Simulation summary

formula  space group  system  functional  remark  result  expt.
Pb2ZrTiO6  Amm2  (010) surface, 16.0 Å film  DFT-LDA  -  ionization energy 5.80 eV  -
Al₂AsP  P4̄m2, #115  -  DFT (r2SCAN)  -  calculated bandgap 1.60 eV  -
rhombohedral dibismuth triselenide  -  freestanding sheet, 1 layer  PET-MAD-S 1.6 (machine-learned potential)  doubtful: it includes the strain energy of another functional's geometry  enthalpy of formation -0.42 eV per atom  -
Ti₂CN  P4/mmm, #123  vanadium substitutional on Ti (next to 4 C and 2 N), 1 in 16  DFT (PBE)  -  substitutional energy 1.11 eV  -
Ga3Al2P5  R3m  -  optB88-vdW  -  calculated minimum direct energy gap 1.746 eV  -
Mo₂WNb₂(0001) surface  R3̄m, #166  13.8 Å film  DFT (PBEsol)  -  electronic DOS in a window of about ±0.2 eV centered on the Fermi energy 0.780 states/eV per atom  -
ZrO₂ (zirconium(IV) oxide)  Pnma, #62  (010) surface, 8.0 Å film  hybrid DFT (HSE06)  -  calculated minimum direct energy gap 5.947 eV  bulk ZrO2 (monoclinic, P21/c): smallest direct gap = 5.3 eV (electron energy loss spectroscopy)
GaSe  P-6m2  -  PET-OMat-S+D3(BJ) (machine-learned potential)  -  cell volume per atom 24.5 A^3/atom  volume = 24.14 Å³/atom (diffraction)
InTl₅I₆  -  freestanding sheet  hybrid DFT (HSE06)  doubtful: it includes the strain energy of another functional's geometry  mixing enthalpy ΔH_mix with respect to InI and TlI in the same 2D structure 0.599 meV/atom  -
AlGa₄Sb₅(100) surface  Imm2, #44  4.3 Å film  DFT-LDA  -  calculated minimum direct energy gap 1.220 eV  Al0.2Ga0.8Sb (alloy, F-43m): band gap = 0.94 eV (300 K, cast ingot, p-type 8.6e17 to 2.8e18 cm-3, optical)
RhNaO₂  R3̄m, #166  -  SevenNet-l3i5 (machine-learned potential)  -  cell volume per atom 11.3 A^3/atom  volume = 10.75 Å³/atom (diffraction)
BiSb₃Se₆  Cm, #8  -  MACE-MPA-0+D3(BJ) (machine-learned potential)  -  arithmetic mean of the Voigt and Reuss shear moduli 16.29 GPa; Young's modulus (Voigt–Reuss–Hill average) 42.49 GPa; ν (Hill average) 0.304  -
In₂B(001) surface  Pnnm, #58  5.7 Å film  DFT (PBE)  -  work function 3.88 eV  -
Ga₅InP₃As₃(101̄0) surface  P31m, #157  18.1 Å film  DFT (PBE)  -  EA 4.02 eV  -
Al₃Ga₃P₅As  P1, #1  neutral P vacancy (site 2 of 5), 24-atom cell  MS2  -  calculated maximum bandgap in the neighbourhood of the Fermi energy 0.244 eV; calculated electronic gap between occupied and empty levels 0.000 eV  -
AlBNP  Cm  -  DFT-LDA  -  electronic DOS in a window of about ±0.2 eV centered on the Fermi energy 0.130 states/eV per atom  -
CdZn2Se3  P3m1  (11-20) surface, 8.1 Å film  HSE06@PBE  -  EA 3.59 eV  -
MoSeTe  P6₃mc, #186  -  optB88-vdW  -  electron band mass 0.50 mₑ  -
Si₂GeN₄(010) surface  P2₁/m, #11  6.0 Å film  DFT (PBE)  -  EA 4.62 eV  -
Sb₄Se₃Te₃  -  freestanding sheet  PBE+D3  -  calculated maximum bandgap in the neighbourhood of the Fermi energy 0.584 eV; calculated electronic gap between occupied and empty levels 0.584 eV  -
Cu₃AuOS(112̄0) surface  R3m, #160  6.6 Å film  DFT (PBE)  -  average nearest-neighbor distance 2.008 angstrom; slab thickness d between the centres of the outermost atoms 4.278 angstrom; minimum nearest-neighbour distance 1.923 angstrom  -
BiSbTe₃  -  freestanding sheet  SCAN  -  ionization energy 5.32 eV  -
Ge₅Si  Imm2, #44  -  PET-OMAD-S (machine-learned potential)  -  cell volume per atom 22.2 A^3/atom  -
GaInSeTe  P3m1, #156  -  MACE-MPA-0 (machine-learned potential)  doubtful: it includes the strain energy of another functional's geometry  enthalpy of formation -0.43 eV per atom  -